Calculated properties

1. Mg3Hg3Se5Te [P3m1]: r²SCAN0 computed minimum direct band gap 0.977 eV
2. CZGeS [Ama2], -2% biaxial strain parallel to (001): HSE06 (remark: doubtful: the cell may not be fully relaxed) computed minimum direct band gap 1.530 eV, optical transition energy (median) 6.795 eV, strain energy 7.205 meV/atom, average in-plane stress (tensile positive) -2.347 GPa [measured: unstrained Cu2ZnGeS4 (Pmn21): smallest direct gap = 2.38 eV (300 K, electrolyte electroreflectance)]
3. BeMnS2 [I-42d]: HSE06 computed minimum direct band gap 3.886 eV, hole effective mass (harmonic mean over directions) 0.742 m₀, maximum local spin moment 4.405 μ_B, optical transition energy (median) 8.471 eV
4. ordered Pb3Mo0.5W1.5O9 [R3]: HSE06 computed minimum direct band gap 3.802 eV
5. ordered In0.4Al0.6P0.2As0.8 [Imm2], +1% biaxial strain parallel to (001): GW (G0W0 from HSE06) computed minimum direct band gap 2.079 eV
6. MoO3 [Cmcm], -0.8% biaxial strain in the (100) plane: HSE06 computed minimum direct band gap 1.925 eV [measured: MoO3 (orthorhombic alpha-MoO3, Pnma): smallest direct gap = 3.2 eV (nanostructure, diffuse reflectance spectroscopy)]
7. Hg6TeS3Se2, ultrathin sheet, biaxial in-plane strain ε = +0.8%: HSE06@PBE computed minimum direct band gap 0.986 eV
8. monoclinic digallium trisulfide [Cc], +2.4% biaxial strain parallel to (001): HSE06 computed minimum direct band gap 2.950 eV, hole effective mass (harmonic mean over directions) 1.000 m₀, strain energy 2.898 meV/atom, average in-plane stress (tensile positive) 1.002 GPa [measured: unstrained Ga2S3 (Cc): band gap = 3.2 eV]
9. strontium pyroniobate [Cmc21], -1.5% biaxial strain parallel to (001): PBEsol computed minimum direct band gap 3.050 eV [measured: unstrained Sr2Nb2O7 (layered perovskite, Cmc21): band gap = 4.0 eV]
10. Cs3TaSe3Te [Cmc21]: HSE12s computed minimum direct band gap 2.815 eV
11. Hf3Se5Te [R3]: HSE06+D3(BJ) computed minimum direct band gap 1.729 eV
12. C10H10Br4 [P21/c], pressure: 4 GPa: HISS computed minimum direct band gap 4.064 eV
13. chalcopyrite silver indium ditelluride, -0.5% biaxial strain parallel to (100): HSE06 computed minimum direct band gap 0.989 eV, strain energy 0.220 meV/atom, average in-plane stress (tensile positive) -0.216 GPa [measured: unstrained AgInTe2 (I-42d): smallest direct gap = 1.12 eV (300 K, absorption)]
14. MgZn3Cd2S2Se4 [Cm]: PBEsol computed minimum direct band gap 1.074 eV
15. Sc2GeAt2 [R-3m]: HSE06+D3(BJ) computed minimum direct band gap 1.281 eV
16. MgZn2WN4 [I-42m]: MS-B86bl computed minimum direct band gap 2.358 eV
17. carbon dioxide phase I, pressure: 1 GPa: DD-RSH-CAM computed minimum direct band gap 12.54 eV
18. Mg2ScSbN4 [Pmn21]: evGW@r²SCAN computed minimum direct band gap 4.132 eV
19. MgHg3Se2Te2 [Cmm2]: HSE06 computed minimum direct band gap 0.676 eV, optical transition energy (median) 3.764 eV
20. AgAuAl2S4 [P2221]: r²SCAN0 computed minimum direct band gap 3.314 eV
21. Cs3H2F [Cmcm]: PBEsol computed minimum direct band gap 2.455 eV
22. CsMnSb [P4/nmm], at the lattice parameters of RbMnSb: DD-r²SCANH computed minimum direct band gap 1.292 eV, maximum local spin moment 4.205 μ_B [measured: unstrained CsMnSb (P4/nmm): ordered moment = 4.31 μB (powder, for Mn, 10 K, neutron diffraction)]
23. CH3SiNO [Pnma]: SCAN+rVV10 computed minimum direct band gap 6.194 eV
24. Ag7Zr6F31 [R-3], +1% [11-20] uniaxial strain: HSE06 computed minimum direct band gap 4.922 eV, strain energy 0.331 meV/atom, uniaxial stress (+ tensile, − compressive) 0.795 GPa
25. C7BrF4N [Pna21], pressure: 3 GPa: rVV10 computed minimum direct band gap 2.791 eV
26. brookite titanium(IV) oxide, sheared by +2.25% between the [001] and [010] axes: LDA computed minimum direct band gap 2.159 eV [measured: unstrained TiO2 (brookite, Pbca): band gap = 3.2 eV (direct)]
27. silver thioaluminate [P3m1], +0.5% [11-20] uniaxial strain: B3PW91 computed minimum direct band gap 3.217 eV [measured: unstrained AgAlS2 (I-42d): band gap = 3.13 eV (single crystal, room-temperature gap)]
28. Tl2YBiS4 [P2/m]: r2SCAN computed minimum direct band gap 1.575 eV
29. molybdenum(VI) fluoride [Im-3m], pressure: 6 GPa: vdW-DF2 computed minimum direct band gap 3.938 eV
30. Mg3WN4 [C2/m]: mTASK computed minimum direct band gap 3.544 eV
31. In4GaN5 [I4/m], -0.8% uniaxial strain along [100]: HSE06 computed minimum direct band gap 2.137 eV, strain energy 0.639 meV/atom, uniaxial stress (+ tensile, − compressive) -1.996 GPa [measured: Ga0.2In0.8N (alloy, P63mc): band gap = 0.98 eV (film, 10 K, photoluminescence)]
32. double perovskite tricalcium tungstate, pressure: 1.5 GPa: RS-DDH computed minimum direct band gap 5.543 eV